How well do first-principles methods describe C18H18O2 (P-1)?

Volume
- calculated, r2SCAN+rVV10: 8.6 Å³/atom
- expt.: 9.13 Å³/atom (173 K, diffraction)